Compound, Space group, System, measured, Method, Remark, Result
MgSnCSe, R3m, -, -, MACE-MPA-0 (machine-learned potential), -, elastic stiffness c44 4.76 GPa; ν (Hill average) 0.360; longitudinal wave speed c_L in a polycrystal 4.152 km s⁻¹; v_t (polycrystal) 1.944 km s⁻¹; Debye temperature Θ_D from the average sound velocity 232.4 K
Ni3Ga, Pm-3m, -, -, PBEsol, -, density of electronic states g(E) within roughly 0.2 eV on either side of the Fermi level 0.948 states/eV per atom; mean Fermi velocity ⟨v_F⟩ 2.329 10⁵ m/s; spin polarization near E_F -38.80 %; maximum site-projected spin moment 0.257 Bohr magnetons
o-HfO2, Pca21, +2% uniaxial strain along [100], "HfO2 (phase not stated): band gap = 5.6 eV (approximate, gate dielectric)", HSE06@PBE, -, theoretical E_g 6.31 eV
WMoS4, P-6m2, -, "WMoS4 (alloy, P63/mmc): band gap = 1.4 eV (photoluminescence at ambient conditions)", HSE06@PBE, -, theoretical E_g 1.29 eV
WS2, P63/mmc, -1.5% biaxial strain in the (0001) plane, "WS2 (P63/mmc): highest zone-centre phonon = 438 cm⁻¹ (at 300 K, by infrared reflectance, on a pressed pellet)", PBE+D3(BJ), without LO-TO splitting, highest phonon wavenumber at q = 0 (without LO–TO splitting) 445 cm-1
Au2Cu2InAg, I4mm, -, -, PBE, -, density of electronic states g(E) within roughly 0.2 eV on either side of the Fermi level 0.341 states/eV per atom
4H-Ge, P63/mmc, -, -, rSCAN, -, theoretical E_g 0.23 eV
PdNi3Si4, Pm, +1.2% uniaxial strain along [001], -, r²SCAN, -, density of electronic states g(E) within roughly 0.2 eV on either side of the Fermi level 0.296 states/eV per atom; strain energy 0.711 meV atom⁻¹; uniaxial stress σ (positive in tension) 1.835 GPa